DFT-PBEsol run on MnS [P42/mnm] finished: cell length a = 6.535 angstrom, c = 3.696 angstrom, theoretical density = 3.661 g/cc, average nearest-neighbour interatomic distance = 2.306 angstrom, minimum first-shell distance around Mn = 2.306 angstrom, maximum first-shell Mn–neighbour separation r_max = 2.313 angstrom; vs measured: MnS (α, Fm-3m): density = 3.99 g/cm³ (pycnometry)
DFT-PBEsol run on AlCr [Fd-3m] finished: cell length a = 5.873 angstrom, theoretical density = 5.178 g/cc, average nearest-neighbour interatomic distance = 2.543 angstrom, minimum first-shell distance around Al = 2.543 angstrom, maximum first-shell Al–neighbour separation r_max = 2.543 angstrom
DFT-PBEsol run on UPdSb2 [P4/nmm] finished: cell length a = 4.304 angstrom, c = 9.435 angstrom, theoretical density = 11.17 g/cc, average nearest-neighbour interatomic distance = 2.910 angstrom, minimum first-shell distance around Sb = 2.746 angstrom, maximum first-shell Sb–neighbour separation r_max = 3.217 angstrom
r2SCAN+D3(BJ) run on AgF2 [Cmce], +1.5% (010) biaxial strain finished: cell length a = 5.768 angstrom, length of lattice vector b = 5.553 angstrom, c = 5.271 angstrom, theoretical density = 5.739 g/cc, average nearest-neighbour interatomic distance = 2.088 angstrom, minimum first-shell distance around Ag = 2.088 angstrom; vs measured: unstrained AgF2 (Pbca): density = 5.942 g/cm³ (293 K)
DFT-PBEsol run on SnGe4Si7 [Cm] finished: cell length a = 14.69 angstrom, length of lattice vector b = 3.941 angstrom, c = 9.439 angstrom, theoretical density = 3.831 g/cc, average nearest-neighbour interatomic distance = 2.396 angstrom, ∠(a, c) of the conventional cell = 106.0 deg
DFT-r2SCAN run on MnBa3Sb2O6 [P-3m1], at a pressure of 9 GPa finished: cell length a = 5.680 angstrom, c = 6.799 angstrom, theoretical density = 7.048 g/cc, average nearest-neighbour interatomic distance = 2.202 angstrom, minimum first-shell distance around O = 2.019 angstrom, ΔV/V = -8.983 %
rev-vdW-DF2 run on Sn4Mg3GeO8 [Pm] finished: cell length a = 6.307 angstrom, length of lattice vector b = 3.376 angstrom, c = 12.20 angstrom, theoretical density = 4.792 g/cc, average nearest-neighbour interatomic distance = 2.041 angstrom, ∠(a, c) of the conventional cell = 93.14 deg
DFT-r2SCAN run on B2 RuTi [Pm-3m], +1.5% strain applied along the [111] axis finished: cell length a = 3.076 angstrom, theoretical density = 8.503 g/cc, average nearest-neighbour interatomic distance = 2.652 angstrom, minimum first-shell distance around Ru = 2.652 angstrom, maximum first-shell Ru–neighbour separation r_max = 2.698 angstrom, mean lateral strain ε_lat = -0.477 %; vs measured: unstrained RuTi (Pm-3m): a = 3.06 Å
DFT-r2SCAN run on fcc Ni, +0.75% strain applied along the [111] axis finished: cell length a = 3.483 angstrom, theoretical density = 9.230 g/cc, average nearest-neighbour interatomic distance = 2.455 angstrom, minimum first-shell distance around Ni = 2.455 angstrom, maximum first-shell Ni–neighbour separation r_max = 2.470 angstrom, mean lateral strain ε_lat = -0.169 %; vs measured: unstrained Ni (Fm-3m): a = 3.52 Å; unstrained Ni (fcc, Fm-3m): density = 8.9 g/cm³ (298 K)
DFT-r2SCAN run on InB3P3As [Cm] finished: cell length a = 13.00 angstrom, length of lattice vector b = 3.441 angstrom, c = 6.137 angstrom, theoretical density = 4.244 g/cc, average nearest-neighbour interatomic distance = 2.070 angstrom, ∠(a, c) of the conventional cell = 116.0 deg
DFT-r2SCAN run on Sn2Ag3Ni3 [P4mm] finished: cell length a = 4.098 angstrom, c = 7.444 angstrom, theoretical density = 9.791 g/cc, average nearest-neighbour interatomic distance = 2.657 angstrom, minimum first-shell distance around Ag = 2.731 angstrom, maximum first-shell Ag–neighbour separation r_max = 3.080 angstrom
DFT-r2SCAN run on AlIn2N2P [P3m1] finished: cell length a = 3.559 angstrom, c = 9.083 angstrom, theoretical density = 5.258 g/cc, average nearest-neighbour interatomic distance = 2.103 angstrom, minimum first-shell distance around Al = 1.860 angstrom, maximum first-shell Al–neighbour separation r_max = 2.114 angstrom